First-principles data

With r2SCAN meta-GGA, we obtain for α2-trititanium aluminide a bulk modulus of 121 GPa. Experimentally, it has a bulk modulus of 113 GPa. With r2SCAN meta-GGA, we obtain for tetragonal GaPt7Ge2 (I4/mmm, tetragonal) a bulk modulus of 213 GPa. Calculations on orthorhombic SnRhCa (Pnma, orthorhombic) with r2SCAN meta-GGA yield a bulk modulus of 84 GPa. With r2SCAN meta-GGA, we obtain for rhombohedral RhCaF6 (R-3, rhombohedral) a bulk modulus of 17 GPa. With r2SCAN meta-GGA, we obtain for orthorhombic ScYGe2 (Amm2, orthorhombic) a bulk modulus of 90 GPa. Calculations on Ca4Ga3Ge (Pmm2) with r2SCAN meta-GGA yield a bulk modulus of 43 GPa. With r2SCAN meta-GGA, we obtain for tetragonal AuHf2ScN (P4/mmm, tetragonal) a bulk modulus of 170 GPa. With r2SCAN+rVV10, we obtain for MnPtSe4 (P2/m) a bulk modulus of 34 GPa. Calculations on tetragonal Rh5Mn4Mg (P4/mmm, tetragonal) with r2SCAN meta-GGA yield a bulk modulus of 167 GPa. With r2SCAN meta-GGA, we obtain for monoclinic CdAg2SiSeS3 (Cm, monoclinic) a bulk modulus of 59 GPa. Calculations on monoclinic Ir3Rh2Fe4 (C2/m, monoclinic) with r2SCAN meta-GGA yield a bulk modulus of 241 GPa. With r2SCAN meta-GGA, we obtain for tetragonal Cu4Pt4Pd (I4/mmm, tetragonal) a bulk modulus of 211 GPa. With r2SCAN meta-GGA, we obtain for orthorhombic Mg3Se2S (Immm, orthorhombic) a bulk modulus of 70 GPa. With r2SCAN+rVV10, we obtain for orthorhombic K2SiP2 (Ibam, orthorhombic) a bulk modulus of 29 GPa. With r2SCAN meta-GGA, we obtain for monoclinic Tb(SO4)F·H2O (P2_1/c, monoclinic) a bulk modulus of 63 GPa. Calculations on KAg3Mg4F12 (Im-3) with r2SCAN meta-GGA yield a bulk modulus of 91 GPa. With r2SCAN meta-GGA, we obtain for orthorhombic CuLaBaS3 (Pnma, orthorhombic) a bulk modulus of 65 GPa. With r2SCAN+rVV10, we obtain for triclinic C10H8CoN2O6V2 (P-1, triclinic) a bulk modulus of 27 GPa. With r2SCAN meta-GGA, we obtain for tetragonal SnCo8 (I4/mmm, tetragonal) a bulk modulus of 181 GPa. Calculations on monoclinic FeNb2Si2 (C2/m, monoclinic) with r2SCAN meta-GGA yield a bulk modulus of 190 GPa. Calculations on orthorhombic lithium metatantalate (Pnma, orthorhombic) with r2SCAN meta-GGA yield a bulk modulus of 88 GPa. In experiments on LiTaO3 (trigonal, R3c), the bulk modulus is 126.36 GPa (298 K, adiabatic, Hill average of single-crystal elastic constants). With r2SCAN meta-GGA, we obtain for Ir4CuB3 (Pmmm) a bulk modulus of 282 GPa. With r2SCAN meta-GGA, we obtain for CaNi2Ga3 (Cmcm) a bulk modulus of 96 GPa. Calculations on hcp La (P63/mmc) with r2SCAN meta-GGA yield a bulk modulus of 22 GPa. Experimentally, La (hexagonal, P63/mmc) has a bulk modulus of 28 GPa.